First-principles data

compound & space group & case & theory & remark & result & experimental value \\
\hline
HfSiC2 & P63mc & - & DFT (PBEsol) & - & density 7.347 g/cm³; mean distance to the nearest neighbour 1.968 Å; lattice constant a 3.287 Å; lattice constant c 11.14 Å; mean distance from the Hf site to its 4 nearest neighbours 2.127 Å & - \\
spinel MgV2O4 & Fd-3m & - & CHGNet 0.3.0 (machine-learned potential) & not the ground state & longitudinal speed of sound in a polycrystal 5.716 km/s; transverse speed of sound in a polycrystal 2.219 km/s; elastic Debye temperature 334.1 K & - \\
Sc2Ge2Te5 & P-3m1 & -3% uniaxial strain along [1-100] & rev-vdW-DF2 & - & volume 28 Å³/atom & - \\
hexagonal Ge3P4 & P6_3/m & - & DFT (PBE) & without LO-TO splitting & highest zone-center phonon 387 cm-1 & - \\
AlBr3 & - & sheet & HSEsol & - & ionization potential 7.8 eV & - \\
orthorhombic ordered AlP0.75As0.25 & Pmm2 & - & PET-OMat-S (machine-learned potential) & - & energy relative to the Amm2 order -0.955 meV/atom & - \\
monoclinic VTiTa2Si4 & P2/m & - & PET-OMat-S (machine-learned potential) & - & bulk modulus 140 GPa & - \\
monoclinic ordered GaAs0.75P0.25 & Cm & (001) in-plane biaxial strain of -1% & DFT (PBEsol) & - & longest distance from Ga to its first shell of neighbours 2.446 Å; strain normal to the (001) plane 0.712 % & - \\
orthorhombic AlCr2B2 & Cmmm & - & DFT (PBEsol) & - & density of states within about 0.2 eV of the Fermi level 0.470 states/eV per atom & - \\
NaLaScNbO6 & C2/m & +1% uniaxial strain along [100] & PET-OMAD-S+D3(BJ) (machine-learned potential) & - & energy relative to the unstrained cell 0.847 meV/atom; uniaxial stress, positive in tension 2.194 GPa & - \\
trigonal AlMo2Zr3N6 & P3m1 & +1.5% [0001] uniaxial strain & DFT (PBEsol) & - & lattice constant a 2.953 Å; lattice constant c 17.13 Å; density 7.402 g/cm³; mean distance to the nearest neighbour 2.186 Å; shortest distance from N to its first shell of neighbours 2.030 Å; longest distance from N to its first shell of neighbours 2.314 Å & - \\
tetragonal IrZr2 & I4/mcm & (001) in-plane biaxial strain of +1% & DFT (PBEsol) & - & density of states within about 0.2 eV of the Fermi level 1.230 states/eV per atom; energy relative to the unstrained cell 3.627 meV/atom; mean in-plane stress, positive in tension 2.888 GPa & - \\
tetragonal AlLaO3 & I4/mcm & (001) in-plane biaxial strain of +2% & DFT (PBE) & - & static dielectric constant 36 & unstrained AlLaO3 (phase not stated): static permittivity = 25 \\
ReMoSe4 & - & isolated sheet & DFT (PBEsol) & - & formation energy -0.4 eV/atom & - \\
trigonal GaBP2 & P3m1 & (0001) in-plane biaxial strain of -1.6% & PBE+D3(BJ) & without LO-TO splitting & highest zone-center phonon 718 cm-1 & - \\
monoclinic InCuCl4 & C2/m & - & PBE+D3(BJ) & - & volume 23 Å³/atom & - \\
hexagonal Nb2TaCN2 & P-6m2 & (0001) in-plane biaxial strain of +1.5% & DFT (PBEsol) & - & strain normal to the (0001) plane -0.466 % & - \\
LuAgNb4O12 & P-1 & - & DFT (PBEsol) & - & electron effective mass 1.85 m_e & - \\
tetragonal In2Te5 & I4/m & - & PET-OMAD-S (machine-learned potential) & - & volume 33 Å³/atom & In2Te5 (C2/c): volume = 35.19 Å³/atom (diffraction) \\
zinc-blende FeN & F-43m & - & DFT (PBE) & doubtful & density of states within about 0.2 eV of the Fermi level 0.665 states/eV per atom; mean Fermi velocity 3.588 10⁵ m/s & - \\
rhombohedral ordered Hg0.5Zn0.5Se0.5Te0.5 & R3m & - & DFT-LDA & doubtful & shear modulus (Hill average) 19.66 GPa; Young's modulus (Hill average) 52.82 GPa; elastic constant C11 86.92 GPa; elastic constant C12 43.07 GPa; elastic constant C13 37.46 GPa; elastic constant C33 96.57 GPa & - \\
gamma-MoC & P-6m2 & -0.5% [0001] uniaxial strain & DFT (PBE) & - & density of states within about 0.2 eV of the Fermi level 0.216 states/eV per atom; mean Fermi velocity 5.563 10⁵ m/s; energy relative to the unstrained cell 0.700 meV/atom; uniaxial stress, positive in tension -3.987 GPa & - \\
monoclinic ordered W0.5Mo0.5GeSi & C2/m & - & DFT (PBE) & - & density of states within about 0.2 eV of the Fermi level 0.135 states/eV per atom & - \\
K3NaW2O6 & P-3 & - & DFT (r2SCAN) & - & hole mass (harmonic mean over directions) 3.139 m_e & - \\